{"compound": "KBi₂CuS₄", "space_group": "Cmc2₁", "experimental value": "volume = 24.71 Å³/atom (diffraction)", "method": "r2SCANh", "V/N [Å3/atom]": 25.0}